First-principles data

According to r²SCAN+rVV10, diamond-cubic Ge (space group Fd-3m) has a volume of 22.6 A^3/atom. Measurements on it find a volume of 22.63 Å³/atom (diffraction).
According to HSE06 hybrid DFT, cubic LiBeSb (space group F-43m) has a volume of 16.7 A^3/atom. As measured, LiBeSb (P63mc) has a volume of 16.78 Å³/atom (diffraction).
According to r²SCAN+rVV10, rhombohedral AgPtCl6 (space group R-3) has a volume of 22.0 A^3/atom.
At the r2SCAN meta-GGA level, tetragonal NaLiMn3S4 (space group P-42m) shows a volume of 21.9 A^3/atom.
According to r2SCAN meta-GGA, orthorhombic K2LiCuO2 (space group Fmmm) has a volume of 19.7 A^3/atom.
According to r2SCAN meta-GGA, InGa4As4P (space group I-4) has a volume of 23.2 A^3/atom.
At the r2SCAN meta-GGA level, hexagonal Th2IrSi3 (space group P6/mmm) shows a volume of 20.7 A^3/atom.
At the r²SCAN+rVV10 level, K2SnGeF6 (space group Pm) shows a volume of 18.2 A^3/atom.
According to r2SCAN meta-GGA, K2NaNiF6 (space group Fm-3m) has a volume of 13.6 A^3/atom.
At the r2SCAN meta-GGA level, cubic Sr2VSiO6 (space group Fm-3m) shows a volume of 10.6 A^3/atom.
According to HSEsol, CsAg3S2 (space group P63/mmc) has a volume of 34.6 A^3/atom. When CsAg3S2 (C2/m) is measured, the volume is 24.09 Å³/atom (diffraction).
At the r²SCAN+rVV10 level, monoclinic Mg(OH)2·H2O (space group C2) shows a volume of 7.7 A^3/atom.
At the r²SCAN+U level, monoclinic CePO4 (space group C2/m) shows a volume of 13.3 A^3/atom. As measured, CePO4 (P21/c) has a volume of 12.48 Å³/atom (diffraction).
According to DFT (PBE), elpasolite Cs2KYF6 has a volume of 22.1 A^3/atom. As measured, it has a volume of 21.06 Å³/atom (diffraction).
At the DFT (PBE) level, tetragonal Ti4N5 (space group I4/m) shows a volume of 10.3 A^3/atom.
At the DFT (PBE) level, tetragonal CrNi4Cu2Si (space group I4/mmm) shows a volume of 11.4 A^3/atom.